ordered W0.5Mo0.5 in Cmm2; DFT (PBEsol); calculated energy gap 0.00 eV
ZrPt2SSe5 in P3m1; r2SCAN+D3(BJ); V/N 22.1 Å3/atom
Ca2RuAuO6 in R3; DFT (r2SCAN); maximum site-projected spin moment 1.581 μ_B
InGa6N4As3 in R3m, +1% biaxial strain in the (0001) plane, other dimensions held; MACE-MPA-0 (machine-learned potential); energy relative to the unstrained structure 1.800 meV/atom; average of the two in-plane principal stresses (tension taken as positive) 1.677 GPa
NiB4 in R-3m, +1.6% biaxial strain in the (0001) plane, other dimensions held; OFR2; N(E) within ~0.2 eV of EF 0.180 states/eV per atom; energy relative to the unstrained structure 5.569 meV/atom; average of the two in-plane principal stresses (tension taken as positive) 7.682 GPa
SrSnSe3 in Pm-3m; LAK; V/N 30.3 Å3/atom
Y6WS12 in R-3, -0.8% biaxial strain in the (0001) plane; TASK; calculated energy gap 1.11 eV
CdHfO3 in I4/mcm; DFT (r2SCAN); enthalpy of formation -2.75 eV atom⁻¹
ordered Zn0.5Cd0.5S0.5Te0.25Se0.25 in P4/mmm; DFT (r2SCAN); N(E) within ~0.2 eV of EF 0.183 states/eV per atom
MoS2 in R-3m; r2SCAN+rVV10; calculated density 4.529 g/cm^3; avg. NN distance rNN 2.418 Å; unit-cell edge length a 3.194 Å; c 19.93 Å; average nearest-neighbor distance at the 6-coordinate Mo site 2.418 Å [experiment: MoS2 (molybdenite, P63/mmc): density 5 g/cm³]
Co3Ir2Si5 in C2/m, +0.8% uniaxial strain along [100]; DFT (r2SCAN); V/N 11.9 Å3/atom
SnC in R3m; DFT (r2SCAN); calculated direct band gap 1.021 eV
Cs4SnPb3Br12 in I4/m; DFT (r2SCAN); calculated direct band gap 1.785 eV
Ag6AsPO8 in R3; LC-ωPBE; calculated energy gap 7.15 eV
Sr2CuGaO3S in P4/nmm, +3.6% shear strain between [001] and [110]; DFT (PBEsol); calculated direct band gap 0.763 eV [experiment: unstrained Sr2CuGaO3S (P4/nmm): band gap 2.43 eV (powder, diffuse reflectance)]
Pb3ZrTiRuO9 in Amm2, +1.2% biaxial strain in the (100) plane; WC; N(E) within ~0.4 eV of EF 0.217 states/eV per atom; spin polarisation in the vicinity of the Fermi level -36.16 %; maximum site-projected spin moment 1.209 μ_B
MgGa in C2/m, +0.8% uniaxial strain along [001]; DFT (PBEsol) (remark: doubtful); energy relative to the unstrained structure 0.192 meV/atom
HfTiMoPd in P4mm; PET-OMat-S (machine-learned potential); V/N 17.1 Å3/atom
Mn2AlAu in P4/mmm; DFT (PBEsol); lowest ω_opt(Γ) (< 0 if imaginary) 152.2 cm^-1
AgTi4 in R-3m; EAM (force field); bulk modulus K 97 GPa
ordered Mg0.5Zn0.5Se in P3m1; DFT (PBEsol); V/N 24.2 Å3/atom
Mo2As3 in C2/m; DFT (LDA); calculated energy gap 0.00 eV
RbGdSeS in P2/m; DFT (LDA); magnetization M 1.75 Bohr magnetons per atom
kyanite (Al2SiO5) in P-1, -2.4% uniaxial strain along [100], other dimensions held; DFT (r2SCAN); directionally averaged hole effective mass (harmonic mean) 2.547 m_e; energy relative to the unstrained structure 7.174 meV/atom; longitudinal stress in uniaxial tension (+) or compression (−) -10.22 GPa
ordered Mg0.5Zn0.5Rh2Ga in P4/mmm, P4/mmm order with 100% unlike pairs; SOGGA; N(E) within ~0.4 eV of EF 0.319 states/eV per atom
Ta7Cu6 in R-3m; DFT (PBEsol); V/N 14.7 Å3/atom
Ba2VO3 in C2/m; DFT (PBEsol); average nearest-neighbor distance at the 6-coordinate Ba site 2.659 Å
In2Cu3SnSb3 in Cm, +3% uniaxial strain along [010]; TASK (remark: doubtful); N(E) within ~0.2 eV of EF 0.399 states/eV per atom
Hg3MgS4 in Amm2; B1WC; calculated direct band gap 1.097 eV
SrZnSn in P-6m2; DFT (r2SCAN); V/N 28.6 Å3/atom
CrIBr2 in C2, spins ferromagnetic; TASK; maximum site-projected spin moment 3.424 μ_B
Sc2Ir2Zn in Immm, on the lattice of Sc2Co2Zn; DFT (PBEsol); N(E) within ~0.2 eV of EF 0.578 states/eV per atom